Fe3Se4 (triiron tetraselenide) (R-3), P_Se (4-fold site), on 1 of 16 sublattice sites / GGA-PBEsol (remark: doubtful: the average over energy may be far from the value at the Fermi level itself, and can even change the other way) / density of states N(E) averaged over approximately EF ± 0.4 eV: 0.715 states/eV per atom / spin polarization near the Fermi level: 11.17 %
scheelite-type barium molybdate, (001) face, 6.3 Å thick layer / GGA-PBEsol / surface energy per unit area: 0.36 J m-2
CdSn3Te4 (P4/mmm) / r²SCAN+SOC (remark: doubtful) / density of states N(E) averaged over approximately EF ± 0.4 eV: 0.157 states/eV per atom
TiNbSi (P-62m) / r²SCAN+D3(BJ) / volume: 15.6 Å^3/atom
RaAs2O6 (P-31m), (10-11) face, 7.0 Å thick layer / HSE / VBM depth below vacuum: 7.01 eV
Cu2Al3 (P-3m1), Ni substituting for Al (11-fold site), 1 in 18 / r²SCAN (remark: doubtful) / substitution energy: -0.68 eV
chalcopyrite AgAlS2 (I-42d), W substituting for Ag, 1 in 8 / HISS (remark: doubtful) / theoretical largest Eg near the Fermi energy: 0.947 eV [experiment: undoped AgAlS2 (I-42d): band gap 3.13 eV (single crystal, room-temperature gap)]
CoNi2Au6Ga6 (R3) / r²SCAN / calculated density: 11.86 g cm⁻³ / average distance from each atom to its closest neighbor: 2.469 Å / unit-cell edge length a: 7.364 Å / c-axis lattice parameter: 15.89 Å / mean Co–neighbor distance (8 nearest neighbors): 2.544 Å / mean Ni–neighbor distance (8 nearest neighbors): 2.585 Å
CuGePS (R3m), (11-20) face, 9.3 Å thick layer / HSE (remark: doubtful: it includes the strain energy of another functional's geometry) / surface energy per unit area: 0.63 J m-2
Ta3TiC4 (R-3m), (11-20) face, 7.8 Å thick layer / HISS / theoretical Eg: 0.00 eV
Cs2GeBr6 (Fm-3m), Br_Ge^{×}, 36-atom simulation cell, with respect to the elemental phases / r²SCAN+rVV10 / formation energy E_f: 4.21 eV
CaMgPd, thin (100)-oriented layer, about 14 Å thick, with indium in place of the outermost magnesium / GGA-PBEsol / average distance from each atom to its closest neighbor: 2.800 Å / vertical distance between the top and bottom atoms: 13.79 Å / nearest-neighbour distance from a substitution site to the rest of the slab: 2.641 Å
Cd2Sn3ZnO6 (Cm), F_i^{×}, 24-atom simulation cell / HSE06+D3(BJ) / theoretical largest Eg near the Fermi energy: 0.829 eV / theoretical occupied-unoccupied gap: 0.000 eV
UNi2Al3 (Cmmm), neutral Al vacancy (site 1 of 2), 36-atom cell, from the pure elements / BEEF-vdW (remark: doubtful: it includes the strain energy of another functional's geometry) / formation energy E_f: 2.33 eV
SrScAs (P4/nmm) / r²SCAN / unit-cell edge length a: 4.277 Å / c-axis lattice parameter: 9.761 Å / calculated density: 3.859 g cm⁻³ / average distance from each atom to its closest neighbor: 2.945 Å / minimum distance between any two atoms: 2.772 Å
Sr2CaMg3 (P4/mmm), (110) surface, 5.7 Å film / r²SCAN+rVV10 / work function φ: 2.79 eV